ordered Sn0.5Ge0.5 (Pmma); PET-OMAD-S (machine-learned potential); volume per atom: 29 Å³/atom
YMg2 (P6/mmm); BLYP; N(EF): 0.847 states/eV per atom; average electron speed at the Fermi level: 4.085 10⁵ m/s
ZnSe (P63/mmc); BLYP; volume per atom: 21 Å³/atom; vs lab value: ZnSe (F-43m): volume = 22.76 Å³/atom (diffraction)
orthorhombic lanthanum dititanate (Cmc21), [010]–[100] shear strain: +1.2%; DFT-LDA; calculated Eg^dir: 2.887 eV; vs lab value: unstrained La2Ti2O7 (monoclinic perovskite, P21): band gap = 3.8 eV
Al8BSi5 (R-3m); PET-OMat-S (machine-learned potential) (remark: without LO-TO splitting); ω_max(Γ): 416 cm-1
MgNiSe2 (Cm); PET-OMat-S (machine-learned potential) (remark: without LO-TO splitting); ω_max(Γ): 296 cm-1
ScCo2 (Fd-3m); DFT (PBEsol); density: 6.956 g/cm³; mean nearest-neighbour (NN) spacing: 2.533 Å; length of lattice vector a: 6.775 Å; mean Co-site bond distance (CN = 6): 2.395 Å; vs lab value: a = 6.89 Å (diffraction)
Sr2RuTaO6 (P4/mmm); MACE-MPA-0 (machine-learned potential); arithmetic mean of the Voigt and Reuss shear moduli: 65.83 GPa; isotropic Young's modulus in the Voigt–Reuss–Hill (VRH) scheme: 173.6 GPa
manganese diboride (P6/mmm), +1.6% equibiaxial strain in (0001); PET-OMat-S (machine-learned potential); volume per atom: 8 Å³/atom; vs lab value: unstrained MnB2 (P6/mmm): volume = 7.92 Å³/atom (diffraction)
ordered InP0.5As0.5 (P-4m2), at p = 4 GPa; DFT (PBE); calculated band-gap energy: 0.2 eV
SnSi4C5 (I-4m2); DFT (PBEsol); Debye temperature derived from elastic moduli: 881.1 K
KAgBr2 (P-3m1); r2SCAN meta-GGA; conduction-band effective mass: 0.32 m0
PtPdNi2Ge4 (Pm); MACE-MPA-0 (machine-learned potential); arithmetic mean of the Voigt and Reuss shear moduli: 48.32 GPa; isotropic Young's modulus in the Voigt–Reuss–Hill (VRH) scheme: 128.3 GPa
Na2Ag3Cl5 (C2/m), -2% equibiaxial strain in (100); DFT (PBEsol); length of lattice vector a: 13.16 Å; b-axis length: 3.847 Å; cell length c: 9.220 Å; density: 4.426 g/cm³; mean nearest-neighbour (NN) spacing: 2.719 Å; shortest Na nearest-neighbour distance: 2.744 Å
39R-carborundum, +2.25% [0001] uniaxial strain; CHGNet 0.3.0 (machine-learned potential); strain energy per atom: 3.326 meV atom⁻¹; σ_uniaxial (tensile > 0): 5.250 GPa
Ce3In (Pm-3m), +1.5% equibiaxial strain in (110); DFT (PBEsol); magnetization M: 0.6 μB per atom
LaCr2B6 (Immm); MS2; density of states N(E) averaged over approximately EF ± 0.2 eV: 0.436 states/eV per atom
ordered In0.6Al0.4As (Cm), -1.5% equibiaxial strain in (001); r2SCAN meta-GGA; calculated band-gap energy: 1.0 eV
PbZn2Ge2 (I4/mmm); SevenNet-0 (machine-learned potential) (remark: without LO-TO splitting); ω_max(Γ): 154 cm-1
Gd2Au2GaBi (P-6m2); PBEsol+U; magnetization M: 2.5 μB per atom
HfVN2 (P4/mmm), uniaxial ε_[100] = -3.6%, ε⊥ = 0; DFT-LDA (remark: not the ground state); calculated band-gap energy: 0.0 eV
ordered GaTe0.5Se0.5 (P-3m1), +2.4% equibiaxial strain in (0001); PET-OMAD-S+D3(BJ) (machine-learned potential); lowest Γ-point phonon frequency excluding acoustic modes (imaginary reported as negative): 15.22 cm-1
Ni2PtPd (C2/m), -2% biaxial strain in the (001) plane; WC; magnetization M: 0.5 μB per atom
PbCdSSe (P-6m2); r2SCAN+D3(BJ); calculated band-gap energy: 0.0 eV
CaZn2P2 (P-3m1), -2% [0001] uniaxial strain; DFT (PBEsol); length of lattice vector a: 4.001 Å; cell length c: 6.598 Å; density: 4.225 g/cm³; mean nearest-neighbour (NN) spacing: 2.505 Å; shortest Zn nearest-neighbour distance: 2.412 Å; longest Zn bond length in the first coordination shell: 2.477 Å; vs lab value: unstrained CaZn2P2 (P-3m1): a = 4.038, c = 6.836 Å (diffraction)
ordered In0.5Ga0.5P (P-4m2); r2SCAN meta-GGA; conduction-band effective mass: 0.11 m0; vs lab value: In0.5Ga0.5P (alloy, F-43m): electron mass = 0.092 m_e (film, optically detected cyclotron resonance)
copper monobromide-IV; PBE+D3(BJ); density: 5.673 g/cm³; mean nearest-neighbour (NN) spacing: 2.507 Å; length of lattice vector a: 3.808 Å; cell length c: 5.791 Å; mean Br-site bond distance (CN = 4): 2.507 Å; vs lab value: CuBr (F-43m): density = 5 g/cm³
In3P2As (Imm2); PET-MAD-S 1.6 (machine-learned potential); bulk modulus B0: 62 GPa
Ag5CuSn2 (Pmm2), -1.5% [100] uniaxial strain; DFT (PBE); volume per atom: 19 Å³/atom
InGaAl2Sb4 (Pmm2); DFT (PBE); hole eff. mass (directional harmonic avg.): 0.092 m0
Hf2ZrS2Se4, two-dimensional crystal, uniaxial ΔL/L0 = +2.25% along the in-plane direction orthogonal to a shortest lattice vector; DFT (PBEsol) (remark: without LO-TO splitting); ω_max(Γ): 297 cm-1
Hf2TiVO8 (Cm); r2SCAN+rVV10 (remark: doubtful: it includes the strain energy of another functional's geometry); E_form: -3.4 eV/atom